Relaxed structures from a DFT study of Fe on Zr's site in ZrO2 (P42/nmc)

They can include metastable forms and reference structures, such as a clean host or a free molecule. Learned potentials proposed many of the starting structures, and made any amorphous part.

A periodic cell (FeO96Zr47, charge -4, atomic moments summing to 2.2 μB), relaxed in r2SCAN:
144
Lattice="0 -7.2017 10.4544 7.2017 -10.8025 0 7.2017 10.8025 0" pbc="T T T"
O 0.887 0.933 0.157
O 4.455 0.91 0.179
O 4.493 4.54 0.248
O 4.496 -6.285 0.264
O 8.055 -6.313 0.28
O 8.096 -2.689 0.31
O 11.655 -2.689 0.309
O 4.533 -2.647 0.251
O 8.119 0.935 0.282
O 11.649 0.905 0.287
O 8.102 4.542 0.258
O 8.061 8.116 0.257
Zr 8.127 -8.143 1.329
Zr 4.493 -4.452 1.284
Zr 8.11 -4.516 1.324
Zr 11.676 -4.498 1.345
Zr 8.094 -0.863 1.325
Zr 11.661 -0.882 1.337
Zr 0.84 -0.819 1.262
Zr 4.498 2.701 1.273
Zr 8.11 2.749 1.306
Zr 11.703 2.722 1.302
Zr 8.098 6.345 1.32
Zr 4.494 -0.83 1.359
O 2.633 -1.126 2.203
O 6.318 2.957 2.225
O 6.302 -8.035 2.312
O 9.907 -7.909 2.254
O 6.307 -4.56 2.303
O 2.696 -4.54 2.295
O 9.883 -4.444 2.344
O 13.48 -0.977 2.31
O 9.901 2.665 2.317
O 6.289 6.299 2.319
O 6.311 -0.973 2.376
O 9.877 -0.872 2.357
O 8.036 -9.925 2.711
O 4.661 1.11 2.723
O 4.519 -2.876 2.847
O 4.481 -6.307 2.871
O 8.105 -6.283 2.923
O 0.875 -2.771 2.911
O 8.093 -2.735 2.922
O 11.675 -2.719 2.91
O 8.055 0.917 2.878
O 11.725 0.888 2.894
O 8.141 4.544 2.879
O 4.48 4.579 2.918
Fe 3.419 0.065 3.715
Zr 6.395 -9.915 3.869
Zr 9.902 -6.49 3.945
Zr 6.287 -6.304 3.896
Zr 2.704 -6.215 3.919
Zr 6.265 -2.707 3.89
Zr 13.498 -2.714 3.909
Zr 2.729 -2.555 3.89
Zr 9.897 0.899 3.923
Zr 6.309 4.476 3.886
Zr 9.885 -2.801 3.968
Zr 6.261 0.791 3.97
O 6.499 2.68 4.846
O 6.136 -11.716 4.893
O 6.178 -8.109 4.898
O 6.302 -4.493 4.93
O 13.49 -4.503 4.94
O 2.722 -4.419 4.948
O 9.905 -0.937 4.925
O 9.889 2.744 4.903
O 9.935 -4.641 4.963
O 6.517 -0.983 4.993
O 9.9 -8.088 5.147
O 2.636 -0.899 5.164
O 4.369 -9.898 5.526
O 7.992 -6.353 5.509
O 11.843 -6.374 5.514
O 4.478 -6.264 5.479
O 8.242 -2.78 5.549
O 11.631 -2.757 5.525
O 0.791 -2.658 5.514
O 4.569 -2.658 5.477
O 8.203 0.878 5.525
O 8.143 4.555 5.475
O 7.814 -9.922 5.573
O 4.788 0.919 5.63
Zr 8.136 -8.163 6.511
Zr 4.506 -8.092 6.483
Zr 8.112 -4.568 6.533
Zr 11.698 -4.557 6.512
Zr 0.892 -4.464 6.498
Zr 4.495 -4.471 6.499
Zr 4.471 -0.889 6.542
Zr 8.122 -0.938 6.526
Zr 11.704 -0.911 6.483
Zr 8.087 2.72 6.46
Zr 8.13 -11.675 6.567
Zr 11.612 -8.126 6.575
O 6.275 -11.736 7.549
O 2.701 -8.09 7.523
O 2.696 -4.492 7.537
O 6.3 -4.495 7.529
O 13.505 -4.523 7.547
O 6.309 2.709 7.53
O 6.294 -8.092 7.558
O 9.902 -4.529 7.568
O 6.3 -0.905 7.574
O 9.927 -0.93 7.567
O 9.912 -11.689 7.668
O 9.862 -8.142 7.682
O 8.105 -13.508 8.124
O 4.503 -9.889 8.104
O 8.095 -9.931 8.146
O 0.898 -6.297 8.051
O 4.503 -6.28 8.057
O 8.103 -6.283 8.127
O 11.676 -6.325 8.121
O 11.702 -2.751 8.12
O 4.49 -2.71 8.095
O 8.1 -2.695 8.129
O 8.11 0.885 8.106
O 4.484 0.92 8.175
Zr 6.292 -13.493 9.149
Zr 2.706 -9.862 9.127
Zr 2.703 -6.291 9.088
Zr 6.282 -6.291 9.11
Zr 13.522 -6.29 9.091
Zr 6.297 -2.666 9.144
Zr 9.912 -2.661 9.136
Zr 6.326 0.909 9.138
Zr 6.274 -9.865 9.159
Zr 9.891 -9.893 9.214
Zr 9.888 -6.28 9.185
Zr 2.701 -2.686 9.163
O 6.239 -15.315 10.147
O 2.649 -8.075 10.117
O 2.698 -4.496 10.141
O 6.292 -4.496 10.124
O 6.288 -11.681 10.151
O 9.86 -11.715 10.228
O 6.353 -8.06 10.185
O 9.875 -8.086 10.233
O 13.482 -8.076 10.156
O 9.899 -4.465 10.169
O 6.28 -0.876 10.168
O 9.925 -0.856 10.163

A periodic cell (FeO96Zr47, charge -4, atomic moments summing to 2.2 μB), relaxed in r2SCAN:
144
Lattice="0 -7.2017 10.4544 7.2017 -10.8025 0 7.2017 10.8025 0" pbc="T T T"
O 0.908 0.884 0.175
O 4.516 0.893 0.184
O 4.516 -6.28 0.281
O 8.093 -6.323 0.295
O 4.558 -2.678 0.267
O 8.124 -2.718 0.301
O 11.699 -2.721 0.303
O 8.175 0.906 0.302
O 11.652 0.906 0.299
O 4.516 4.478 0.289
O 8.115 4.528 0.279
O 8.072 8.126 0.267
Zr 8.138 -8.181 1.33
Zr 4.528 -4.467 1.302
Zr 8.125 -4.538 1.343
Zr 11.705 -4.537 1.341
Zr 8.131 -0.901 1.335
Zr 11.706 -0.904 1.33
Zr 0.927 -0.841 1.327
Zr 4.491 -0.845 1.332
Zr 4.48 2.625 1.337
Zr 8.127 2.725 1.311
Zr 11.711 2.717 1.315
Zr 8.1 6.34 1.303
O 6.311 -8.022 2.323
O 9.909 -7.878 2.274
O 2.715 -4.483 2.308
O 6.313 -4.499 2.328
O 2.706 -1.121 2.255
O 6.319 -0.967 2.32
O 13.514 -0.982 2.324
O 9.92 2.697 2.333
O 6.315 2.768 2.309
O 6.313 6.29 2.327
O 9.915 -4.506 2.373
O 9.921 -0.879 2.367
O 8.044 -9.902 2.714
O 4.571 0.896 2.728
O 4.492 -6.272 2.882
O 8.094 -6.244 2.934
O 0.881 -2.768 2.907
O 4.544 -2.742 2.899
O 8.144 -2.716 2.908
O 11.694 -2.725 2.91
O 8.112 0.9 2.892
O 11.74 0.903 2.892
O 4.534 4.548 2.928
O 8.142 4.524 2.877
Zr 2.712 -2.676 3.842
Zr 6.246 0.912 3.841
Zr 6.395 -9.886 3.858
Zr 9.916 -6.383 3.908
Zr 6.288 -6.294 3.926
Zr 2.713 -6.248 3.936
Zr 6.332 -2.679 3.941
Zr 6.341 4.5 3.923
Zr 9.918 -2.758 3.965
Zr 13.498 -2.685 3.95
Zr 9.924 0.886 3.957
O 6.165 -11.674 4.908
O 6.151 -8.094 4.905
O 6.34 -4.496 4.947
O 9.941 -0.953 4.936
O 6.509 -0.874 4.898
O 6.554 2.703 4.868
O 9.938 2.758 4.916
O 9.925 -4.578 4.99
O 13.498 -4.51 4.95
O 2.729 -4.421 4.955
Fe 9.971 -9.991 5.128
O 9.9 -8.01 5.093
O 2.7 -1.101 5.088
O 7.956 -13.475 5.527
O 7.884 -9.852 5.498
O 11.83 -6.357 5.529
O 8.008 -6.33 5.537
O 4.492 -6.239 5.493
O 4.681 -2.657 5.516
O 8.162 -2.735 5.531
O 11.701 -2.742 5.534
O 4.823 0.947 5.5
O 8.167 4.565 5.493
O 4.368 -9.896 5.552
O 8.31 0.903 5.56
Zr 8.217 -11.639 6.547
Zr 4.513 -8.074 6.487
Zr 11.71 -4.558 6.53
Zr 8.114 -4.534 6.545
Zr 0.893 -4.444 6.528
Zr 4.521 -4.431 6.518
Zr 8.088 -0.895 6.524
Zr 11.738 -0.9 6.524
Zr 4.399 -0.83 6.546
Zr 8.089 2.725 6.49
Zr 8.153 -8.106 6.579
Zr 11.594 -8.14 6.591
O 2.71 -8.083 7.542
O 2.709 -4.518 7.549
O 6.292 2.696 7.536
O 6.332 -11.675 7.568
O 6.314 -8.097 7.553
O 6.312 -4.487 7.56
O 9.916 -4.476 7.579
O 13.502 -4.51 7.566
O 6.292 -0.859 7.568
O 9.915 -0.899 7.565
O 9.871 -7.989 7.729
O 9.905 -11.811 7.763
O 8.109 -13.571 8.147
O 4.516 -9.891 8.127
O 8.141 -9.887 8.135
O 0.891 -6.316 8.071
O 4.522 -6.306 8.075
O 11.696 -6.276 8.14
O 8.104 -6.241 8.146
O 4.505 -2.759 8.142
O 8.101 -2.679 8.13
O 11.723 -2.68 8.133
O 4.461 0.928 8.145
O 8.106 0.92 8.13
Zr 2.71 -9.884 9.124
Zr 2.706 -6.314 9.08
Zr 6.292 -6.3 9.127
Zr 13.515 -6.309 9.115
Zr 9.914 -2.67 9.132
Zr 6.311 0.901 9.141
Zr 6.316 -13.509 9.158
Zr 6.303 -9.902 9.151
Zr 9.897 -9.929 9.226
Zr 9.902 -6.302 9.21
Zr 2.708 -2.715 9.197
Zr 6.302 -2.704 9.152
O 2.721 -8.091 10.149
O 6.274 -15.327 10.169
O 6.319 -11.703 10.174
O 6.375 -8.084 10.161
O 9.915 -8.122 10.247
O 13.444 -8.087 10.161
O 2.702 -4.551 10.174
O 6.355 -4.513 10.166
O 9.911 -4.456 10.184
O 6.3 -0.899 10.174
O 9.919 -0.866 10.17
O 9.906 -11.728 10.27

A periodic cell (FeO40Zr19, charge -4, atomic moments summing to 2.2 μB), relaxed in r2SCAN with forces of up to 0.11 eV/Å left:
60
Lattice="3.6008 7.2017 -5.2272 3.6008 7.2017 5.2272 7.2017 -3.6008 -5.2272" pbc="T T T"
O 9.871 2.568 -8.048
O 8.118 4.449 -7.506
Zr 6.327 4.5 -6.472
Zr 9.9 4.506 -6.459
O 6.49 2.698 -5.562
O 9.845 2.68 -5.479
O 6.38 6.335 -5.509
O 9.779 6.352 -5.543
O 13.459 9.816 -5.438
O 8.111 8.208 -5.028
O 8.14 0.87 -4.877
O 4.625 4.483 -4.917
O 8.15 4.511 -4.852
O 11.511 8.106 -4.881
Zr 8.088 6.439 -3.983
Zr 8.077 -0.935 -3.892
Zr 4.354 2.726 -3.881
Zr 8.076 2.699 -3.857
Zr 11.661 6.309 -3.916
Zr 8.055 9.932 -3.867
Zr 11.699 9.908 -3.887
Zr 4.564 6.334 -3.786
O 6.42 5.702 -3.016
O 6.255 -0.774 -2.923
O 6.23 2.555 -2.943
O 9.959 2.63 -2.888
O 9.833 6.152 -2.891
O 9.876 9.871 -2.891
O 6.278 10.099 -2.9
O 2.586 2.637 -2.779
O 8.066 8.034 -2.417
O 4.355 8.255 -2.411
O 4.393 0.883 -2.348
O 4.412 4.291 -2.259
O 11.622 8.021 -2.29
O 8.145 11.644 -2.264
O 8.099 0.952 -2.238
O 8.101 4.132 -2.145
Fe 6.029 7.437 -2.049
Zr 2.645 0.928 -1.271
Zr 6.256 0.982 -1.343
Zr 9.886 4.412 -1.27
Zr 2.599 4.502 -1.26
Zr 9.759 8.096 -1.296
Zr 6.329 11.606 -1.265
Zr 6.247 4.559 -1.247
O 6.285 2.748 -0.262
O 6.425 6.335 -0.259
O 9.892 6.269 -0.316
O 2.673 2.687 -0.214
O 6.25 10.015 -0.055
O 0.86 0.884 0.228
O 4.487 4.536 0.32
O 4.264 8.124 0.342
O 8.329 8.177 0.329
O 8.167 4.5 0.378
Zr 4.502 6.356 1.303
Zr 8.061 6.395 1.26
O 6.289 6.238 2.336
O 4.492 8.013 2.9

A periodic cell (FeO96Zr47, charge -4, atomic moments summing to 2.2 μB), relaxed in r2SCAN:
144
Lattice="0 -7.2017 10.4544 7.2017 -10.8025 0 7.2017 10.8025 0" pbc="T T T"
O 0.857 0.901 0.143
O 4.57 0.997 0.152
O 8.102 8.166 0.24
O 4.483 -6.275 0.261
O 8.088 -6.296 0.254
O 4.575 -2.683 0.297
O 8.11 -2.701 0.293
O 11.67 -2.709 0.31
O 8.123 0.895 0.294
O 11.655 0.923 0.295
O 4.528 4.486 0.281
O 8.126 4.549 0.272
Zr 4.515 -0.762 1.223
Zr 8.097 -8.138 1.27
Zr 4.492 -4.456 1.338
Zr 8.12 -4.524 1.315
Zr 11.693 -4.516 1.322
Zr 8.101 -0.894 1.346
Zr 11.726 -0.881 1.33
Zr 4.448 2.693 1.337
Zr 8.074 2.74 1.289
Zr 11.678 2.743 1.304
Zr 8.106 6.389 1.287
Zr 1.015 -0.799 1.421
O 2.852 -1.453 2.212
O 6.271 -7.976 2.265
O 9.891 -7.918 2.284
O 2.669 -4.63 2.294
O 6.332 -4.599 2.301
O 9.912 -4.468 2.329
O 6.267 -1.031 2.32
O 9.908 -0.91 2.347
O 9.879 2.637 2.314
O 6.266 2.674 2.304
O 6.291 6.242 2.313
O 13.523 -0.947 2.368
O 7.992 -9.696 2.766
O 4.494 0.824 2.791
O 4.463 -6.327 2.885
O 8.112 -6.281 2.912
O 0.882 -2.866 2.902
O 8.114 -2.742 2.9
O 11.712 -2.728 2.905
O 8.058 0.828 2.901
O 11.722 0.879 2.901
O 8.083 4.418 2.877
O 4.501 4.505 2.923
O 4.538 -3.035 3.023
Fe 2.461 0.291 3.194
Zr 6.341 -9.955 3.923
Zr 2.673 -6.274 3.906
Zr 6.288 -6.331 3.877
Zr 9.909 -2.788 3.941
Zr 6.311 -2.743 3.922
Zr 13.518 -2.701 3.897
Zr 6.197 0.874 3.894
Zr 9.883 0.872 3.918
Zr 6.304 4.5 3.914
Zr 9.885 -6.482 3.951
Zr 2.706 -2.628 3.974
O 6.166 -8.12 4.891
O 13.54 -4.49 4.94
O 9.909 -0.954 4.929
O 6.39 -0.947 4.919
O 6.441 2.689 4.885
O 9.882 2.706 4.911
O 6.171 -11.752 4.962
O 9.899 -4.612 4.955
O 2.677 -4.488 4.959
O 6.323 -4.54 4.955
O 2.825 -0.867 5.003
O 9.924 -8.091 5.134
O 4.413 -9.924 5.534
O 8.028 -6.369 5.504
O 4.462 -6.287 5.478
O 11.826 -6.339 5.52
O 8.155 -2.76 5.513
O 11.637 -2.761 5.519
O 4.555 -2.704 5.543
O 0.902 -2.65 5.49
O 8.192 0.869 5.521
O 8.119 4.524 5.483
O 7.863 -9.918 5.556
O 4.806 0.91 5.589
Zr 8.125 -11.668 6.523
Zr 8.168 -8.161 6.524
Zr 4.516 -8.101 6.494
Zr 11.643 -8.143 6.529
Zr 8.112 -4.565 6.517
Zr 0.894 -4.484 6.503
Zr 4.507 -4.51 6.512
Zr 11.689 -4.547 6.532
Zr 4.464 -0.87 6.505
Zr 8.092 -0.933 6.506
Zr 11.692 -0.932 6.521
Zr 8.089 2.689 6.475
O 2.692 -8.085 7.539
O 6.308 -8.089 7.535
O 6.304 -4.52 7.546
O 13.491 -4.495 7.538
O 6.303 2.718 7.547
O 6.304 -11.708 7.556
O 9.892 -11.714 7.595
O 2.702 -4.498 7.552
O 9.905 -4.487 7.561
O 6.311 -0.924 7.551
O 9.887 -0.901 7.566
O 9.901 -8.144 7.667
O 0.892 -6.272 8.047
O 8.101 -13.529 8.105
O 4.497 -9.894 8.128
O 8.113 -9.914 8.141
O 4.502 -6.296 8.062
O 8.132 -6.287 8.114
O 11.674 -6.294 8.126
O 4.497 -2.715 8.138
O 8.1 -2.709 8.116
O 11.699 -2.684 8.118
O 4.486 0.881 8.145
O 8.093 0.919 8.106
Zr 6.297 -13.49 9.144
Zr 2.678 -9.858 9.138
Zr 2.681 -6.278 9.082
Zr 6.304 -6.266 9.104
Zr 13.513 -6.311 9.12
Zr 2.692 -2.701 9.14
Zr 6.306 -2.665 9.138
Zr 9.893 -2.659 9.148
Zr 6.307 0.938 9.149
Zr 6.282 -9.893 9.159
Zr 9.901 -9.891 9.2
Zr 9.903 -6.297 9.196
O 6.268 -15.303 10.136
O 2.779 -8.046 10.146
O 6.415 -4.473 10.133
O 6.316 -11.696 10.158
O 9.909 -11.726 10.189
O 6.311 -8.066 10.155
O 9.9 -8.099 10.224
O 13.373 -8.084 10.159
O 2.675 -4.506 10.16
O 9.88 -4.47 10.162
O 6.3 -0.869 10.163
O 9.906 -0.842 10.166

A periodic cell (FeO40Zr19, charge +3, atomic moments summing to 4.6 μB), relaxed in r2SCAN with forces of up to 0.24 eV/Å left:
60
Lattice="3.6008 7.2017 -5.2272 3.6008 7.2017 5.2272 7.2017 -3.6008 -5.2272" pbc="T T T"
O 10.016 2.803 -8.083
O 8.059 4.38 -7.587
Zr 6.233 4.439 -6.681
Zr 9.838 4.506 -6.412
O 6.149 6.166 -5.602
O 9.888 2.614 -5.461
O 13.488 9.974 -5.453
O 6.366 2.808 -5.429
O 9.863 6.395 -5.401
O 8.014 0.894 -4.976
O 8.219 4.525 -4.96
O 11.888 8.04 -5.016
O 7.977 8.092 -4.883
Zr 4.459 6.141 -4.096
Zr 8.206 9.995 -4.081
Zr 8.019 -0.907 -3.953
Zr 8.153 2.712 -3.996
Zr 8.249 6.311 -3.891
Zr 11.693 6.308 -3.865
Zr 11.725 9.905 -3.863
Zr 4.679 2.647 -3.828
O 6.267 6.473 -3.052
O 6.382 9.422 -3.081
O 2.766 2.7 -3.046
O 6.292 -1.013 -2.783
O 6.451 2.69 -2.767
O 9.886 2.682 -2.799
O 9.991 6.39 -2.764
O 9.854 9.763 -2.846
O 4.623 4.526 -2.485
O 8.005 11.57 -2.508
O 8.182 0.693 -2.412
O 8.143 4.642 -2.373
O 11.794 8.193 -2.371
O 4.547 0.901 -2.272
O 8.09 7.811 -2.159
O 4.569 8.149 -2.138
Fe 6.352 7.844 -1.841
Zr 2.804 4.529 -1.426
Zr 6.392 0.86 -1.322
Zr 6.388 4.488 -1.292
Zr 9.936 4.556 -1.311
Zr 6.285 11.838 -1.325
Zr 2.726 0.871 -1.232
Zr 9.957 8.125 -1.195
O 6.199 9.425 -0.902
O 6.287 6.597 -0.55
O 2.77 2.787 -0.316
O 6.354 2.637 -0.215
O 9.956 6.241 -0.172
O 4.7 4.598 0.135
O 7.84 11.508 0.139
O 0.984 0.871 0.347
O 7.964 4.554 0.259
O 4.192 8.145 0.408
O 8.403 8.125 0.387
Zr 8.154 6.338 1.319
Zr 4.459 6.374 1.285
O 6.297 6.265 2.213
O 4.537 8.102 2.942

A periodic cell (FeO40Zr19, charge +6, atomic moments summing to 1.9 μB), relaxed in r2SCAN with forces of up to 0.21 eV/Å left:
60
Lattice="3.6008 7.2017 -5.2272 3.6008 7.2017 5.2272 7.2017 -3.6008 -5.2272" pbc="T T T"
O 9.993 2.921 -8.095
O 10.098 6.084 -7.982
O 8.007 4.566 -7.656
Zr 6.274 4.35 -6.486
Zr 9.883 4.493 -6.46
O 6.207 6.248 -5.679
O 9.933 2.647 -5.457
O 13.446 10.033 -5.489
O 9.82 6.342 -5.405
O 6.174 2.594 -5.305
O 8.116 0.912 -5.136
O 8.107 4.444 -5.075
O 11.992 7.93 -5.132
O 8.021 8.13 -4.977
Zr 4.375 6.27 -4.171
Zr 8.102 2.666 -3.963
Zr 8.185 6.281 -4.016
Zr 11.758 9.86 -3.97
Zr 8.161 9.98 -4.028
Zr 8.292 -0.796 -3.933
Zr 11.671 6.285 -3.861
Zr 4.717 -1.024 -3.771
Zr 4.635 2.859 -3.714
O 6.238 6.363 -3.15
O 2.739 2.686 -2.921
O 6.476 10.241 -2.882
O 9.848 2.71 -2.843
O 9.921 6.495 -2.797
O 9.839 9.801 -2.759
O 6.405 2.793 -2.713
O 4.657 0.859 -2.479
O 8.062 0.919 -2.515
O 4.566 4.568 -2.492
O 11.829 8.225 -2.488
O 8.136 4.674 -2.428
O 7.917 7.935 -2.301
O 4.862 8.239 -2.279
Fe 6.32 7.556 -1.843
Zr 6.316 11.873 -1.485
Zr 2.795 4.524 -1.374
Zr 10.106 8.142 -1.369
Zr 6.385 0.838 -1.305
Zr 2.712 0.935 -1.339
Zr 6.407 4.345 -1.288
Zr 9.866 4.676 -1.278
O 6.189 6.431 -0.63
O 6.552 8.862 -0.433
O 2.762 2.77 -0.28
O 6.446 2.577 -0.157
O 9.698 6.48 -0.139
O 4.682 4.543 0.121
O 7.867 11.576 0.077
O 7.984 4.556 0.213
O 0.905 0.996 0.281
O 4.284 8.173 0.282
O 7.514 8.368 0.318
Zr 4.371 6.358 1.234
O 6.315 6.588 2.081
O 4.712 4.808 2.731
O 4.442 8.187 2.904

A periodic cell (FeO96Zr47, charge +6, atomic moments summing to 1.9 μB), relaxed in r2SCAN with forces of up to 0.10 eV/Å left:
144
Lattice="0 -7.2017 10.4544 7.2017 -10.8025 0 7.2017 10.8025 0" pbc="T T T"
O 4.498 -6.334 0.239
O 8.171 -6.247 0.202
O 4.521 -2.737 0.212
O 8.063 -2.66 0.222
O 11.745 -2.654 0.166
O 8.074 0.906 0.202
O 4.475 4.536 0.205
O 8.104 4.495 0.228
O 8.089 8.048 0.173
O 11.774 0.92 0.263
O 0.928 0.919 0.381
O 4.471 0.933 0.355
Zr 11.758 -4.465 1.237
Zr 0.789 -0.981 1.191
Zr 4.61 -0.942 1.233
Zr 8.171 -7.989 1.286
Zr 4.506 -4.547 1.269
Zr 8.049 -4.474 1.277
Zr 8.15 -0.858 1.264
Zr 11.751 -0.868 1.279
Zr 8.105 2.7 1.284
Zr 11.792 2.678 1.332
Zr 4.452 2.818 1.281
Zr 8.1 6.27 1.271
O 2.666 -0.888 2.174
O 9.921 -4.492 2.304
O 9.943 -0.871 2.32
O 9.937 2.719 2.325
O 6.344 6.351 2.324
O 6.432 -8.228 2.424
O 9.907 -7.885 2.406
O 2.705 -4.56 2.379
O 6.258 -4.366 2.353
O 6.339 -0.804 2.375
O 13.544 -0.781 2.38
O 6.228 2.548 2.387
O 4.565 -6.348 2.848
O 8.037 -6.167 2.781
O 0.928 -2.671 2.798
O 11.742 -2.665 2.802
O 4.446 -2.608 2.834
O 8.099 -2.643 2.823
O 8.178 0.919 2.805
O 4.57 4.588 2.814
O 11.734 0.937 2.892
O 8.057 4.404 2.866
O 4.307 0.71 3
O 8.348 -9.949 3.113
Fe 2.705 0.303 3.464
Zr 9.901 -6.087 3.761
Zr 9.936 -2.615 3.833
Zr 2.721 -6.417 3.872
Zr 6.32 -6.316 3.919
Zr 2.684 -2.956 3.883
Zr 6.274 -2.693 3.894
Zr 13.527 -2.747 3.881
Zr 6.442 0.911 3.862
Zr 9.954 0.887 3.875
Zr 6.292 4.447 3.94
Zr 6.269 -9.895 4.049
O 2.692 -0.855 4.688
O 10.131 -9.14 4.833
O 13.474 -4.537 4.945
O 9.779 -4.346 4.913
O 6.354 -11.764 4.978
O 6.315 -8.047 5.036
O 2.614 -4.654 4.968
O 6.353 -4.542 4.957
O 9.907 -0.882 4.973
O 5.908 -0.761 4.952
O 6.067 2.612 5.04
O 9.893 2.637 4.978
O 8.346 -6.418 5.386
O 11.468 -6.31 5.431
O 4.372 -2.776 5.449
O 0.999 -2.738 5.429
O 11.714 -2.696 5.43
O 7.891 -2.593 5.447
O 8.003 0.869 5.394
O 4.591 -9.914 5.463
O 4.474 -6.325 5.476
O 7.985 4.41 5.51
O 3.887 1.203 5.617
O 7.906 -9.895 5.819
Zr 4.492 -4.564 6.547
Zr 8.102 -4.469 6.469
Zr 11.697 -4.456 6.506
Zr 11.701 -0.926 6.519
Zr 8.15 2.644 6.535
Zr 8.002 -11.813 6.551
Zr 4.491 -8.103 6.551
Zr 7.996 -8.023 6.633
Zr 0.914 -4.57 6.552
Zr 4.565 -1.04 6.601
Zr 8.16 -0.899 6.552
Zr 11.843 -7.88 6.734
O 9.88 -11.611 7.414
O 9.9 -8.074 7.487
O 9.905 -4.559 7.53
O 6.265 -11.66 7.628
O 2.69 -8.057 7.578
O 6.286 -4.462 7.568
O 13.489 -4.512 7.57
O 2.717 -4.401 7.577
O 6.361 -0.923 7.588
O 9.915 -0.929 7.579
O 6.243 -8.103 7.665
O 6.422 2.799 7.677
O 4.616 0.936 7.955
O 8.131 0.888 8.027
O 8.07 -13.463 8.06
O 4.447 -9.898 8.055
O 4.486 -6.26 8.124
O 8.044 -6.274 8.05
O 11.737 -6.302 8.128
O 8.145 -2.75 8.05
O 11.701 -2.721 8.054
O 4.513 -2.593 8.061
O 0.954 -6.172 8.168
O 8.103 -9.844 8.361
Zr 6.281 -13.502 9.131
Zr 2.693 -9.928 9.136
Zr 10.063 -9.86 9.089
Zr 9.854 -6.272 9.105
Zr 2.68 -2.682 9.121
Zr 6.345 -2.717 9.107
Zr 9.921 -2.728 9.15
Zr 6.36 0.874 9.123
Zr 6.173 -9.912 9.176
Zr 2.72 -6.302 9.207
Zr 6.276 -6.262 9.179
Zr 13.565 -6.242 9.201
O 9.944 -11.636 10.1
O 6.358 -15.25 10.237
O 6.296 -11.731 10.223
O 2.707 -8.136 10.167
O 6.229 -8.083 10.229
O 9.92 -8.076 10.154
O 13.562 -8.106 10.21
O 2.707 -4.468 10.214
O 6.285 -4.47 10.214
O 9.876 -4.524 10.179
O 6.297 -0.912 10.177
O 9.921 -0.92 10.195

A periodic cell (FeO40Zr19, charge +5, atomic moments summing to 4.6 μB), relaxed in r2SCAN with forces of up to 0.35 eV/Å left:
60
Lattice="3.6008 7.2017 -5.2272 3.6008 7.2017 5.2272 7.2017 -3.6008 -5.2272" pbc="T T T"
O 9.936 2.742 -8.086
O 8.028 4.439 -7.63
Zr 6.217 4.375 -6.582
Zr 9.862 4.429 -6.476
O 9.904 2.553 -5.47
O 6.277 6.146 -5.5
O 9.72 6.41 -5.461
O 6.296 2.664 -5.379
O 13.5 10.004 -5.422
O 8.097 0.812 -5.068
O 8.161 4.36 -5.057
O 11.813 8.077 -5.087
O 11.208 4.55 -4.813
O 7.857 8.051 -4.678
Zr 8.207 10.041 -4.058
Zr 8.088 -0.98 -3.967
Zr 8.202 2.59 -3.997
Zr 8.204 6.097 -4.01
Zr 4.478 6.284 -3.996
Zr 11.694 6.303 -3.914
Zr 11.704 9.852 -3.888
Zr 4.684 2.736 -3.827
O 2.791 2.772 -3.071
O 6.495 9.356 -2.979
O 6.461 6.736 -2.919
O 6.349 -1.012 -2.791
O 6.47 2.66 -2.753
O 9.905 2.714 -2.777
O 9.865 6.486 -2.794
O 9.846 9.7 -2.799
O 8.278 0.7 -2.514
O 4.709 4.577 -2.523
O 11.822 8.118 -2.454
O 8.022 11.578 -2.494
O 8.099 4.63 -2.413
O 4.582 0.885 -2.322
O 4.498 8.066 -2.337
Fe 6.143 8.092 -1.619
Zr 6.501 0.81 -1.427
Zr 2.849 4.478 -1.445
Zr 2.723 0.825 -1.295
Zr 6.387 4.353 -1.261
Zr 9.931 4.569 -1.348
Zr 10.145 8.058 -1.271
Zr 6.331 11.835 -1.265
O 7.985 8.078 -1.11
O 5.977 6.66 -0.575
O 5.956 9.568 -0.643
O 2.851 2.744 -0.345
O 6.256 2.544 -0.21
O 9.912 6.239 -0.131
O 4.707 4.592 0.117
O 1.026 0.873 0.225
O 7.897 4.522 0.237
O 7.941 11.601 0.154
O 8.037 8.061 0.34
Zr 4.448 6.374 1.261
Zr 8.158 6.177 1.444
O 6.263 6.331 2.265
O 4.528 8.235 2.895
